DFT results

In experiments on C6Cl2N2S4 (P21/c) at ambient pressure, the volume is 16.90 Å³/atom (293 K, diffraction). When C$_6$Cl$_2$N$_2$S$_4$ (space group P2$_1$/c) (at 2 GPa) is calculated with rVV10, the mean atomic volume is 15.1 A^3/atom.